r2SCAN predicts that NaCl-type CsBr has a volume of 49.0 Å³/atom.
In experiments on InI (Cmcm), the volume is 37.20 Å³/atom (diffraction). PBEsol predicts that InI [Cmcm, No. 63] has a volume of 34.7 Å³/atom.
When BN (F-43m) is measured, the volume is 5.91 Å³/atom (diffraction). PET-OMat-S (machine-learned potential) predicts that zinc blende BN has a volume of 5.9 Å³/atom.
Experimentally, BeO (P63mc) at ambient pressure has a volume of 6.90 Å³/atom (diffraction). PET-OMAD-S (machine-learned potential) gives wurtzite BeO [P63mc] (at 6 GPa) a volume of 6.7 Å³/atom.
GFN1-xTB (tight binding) gives TiSi₃C₄ [P-4m2, No. 115] a volume of 11.3 Å³/atom.
In experiments on ZnSe (F-43m), the volume is 22.55 Å³/atom (diffraction). PW91 gives ZnSe [P6₃/mmc, No. 194] a volume of 19.4 Å³/atom.
Measurements on Pt (Fm-3m) find a volume of 15.08 Å³/atom (diffraction). PBE gives Pt a volume of 15.6 Å³/atom.
PET-OMat-S (machine-learned potential) gives CoCuAl2 [Fm-3m] a volume of 12.4 Å³/atom.
Experiment gives unstrained MgO (Fm-3m) a volume of 9.31 Å³/atom (296 K, diffraction). PBE+D3 gives MgO [Fm-3m] (+1% biaxial strain in the (110) plane) (remark: doubtful) a volume of 9.5 Å³/atom.
When unstrained MoP (P-6m2) is measured, the volume is 14.35 Å³/atom (diffraction). PET-OMAD-S (machine-learned potential) predicts that hexagonal MoP (+1.6% uniaxial strain parallel to [0001]) has a volume of 14.1 Å³/atom.
In the lab, unstrained AgCd (Pm-3m) shows a volume of 18.46 Å³/atom (diffraction). PBEsol predicts that B2 AgCd (-1.2% uniaxial strain parallel to [111]) has a volume of 18.0 Å³/atom.
AM05 predicts that Zn₄Se₃S [P-43m, No. 215] has a volume of 22.2 Å³/atom.
Experimentally, RbLaO2 (R-3m) has a volume of 19.82 Å³/atom (diffraction). PBEsol gives RbLaO₂ [R-3m, No. 166] a volume of 19.3 Å³/atom.
Experiment gives LiPdAl2 (Fm-3m) a volume of 13.81 Å³/atom (diffraction). PET-OMAD-S (machine-learned potential) gives LiPdAl2 [Fm-3m] a volume of 13.8 Å³/atom.
PBE predicts that TaIrCu₂ [P4/mmm, No. 123] has a volume of 14.3 Å³/atom.
Experimentally, TaB (Cmcm) has a volume of 11.21 Å³/atom (diffraction). PBEsol gives TaB [Cmcm] a volume of 11.1 Å³/atom.
PBEsol predicts that AgCu₂Al [P-3m1, No. 164] has a volume of 13.7 Å³/atom.
When TiF2 (Fm-3m) is measured, the volume is 11.42 Å³/atom (diffraction). MACE-MPA-0 (machine-learned potential) predicts that TiF₂ [Fm-3m, No. 225] has a volume of 11.7 Å³/atom.
optB88-vdW gives MgBe₂P₂ [P-3m1, No. 164] a volume of 14.4 Å³/atom.
optB86b-vdW predicts that Ti₂HfCN₂ [I4/mmm, No. 139] has a volume of 10.5 Å³/atom.
SevenNet-l3i5 (machine-learned potential) gives B₃As₂N [P3m1, No. 156] a volume of 11.1 Å³/atom.
MACE-MPA-0 (machine-learned potential) gives W₂CSi [Pmm2, No. 25] a volume of 13.3 Å³/atom.
LDA gives RuIr [P4/mmm] a volume of 13.5 Å³/atom.
As measured, TiNiSi (Pnma) at ambient pressure has a volume of 13.19 Å³/atom (diffraction). PBEsol predicts that half-Heusler TiNiSi (5 GPa) has a volume of 13.6 Å³/atom.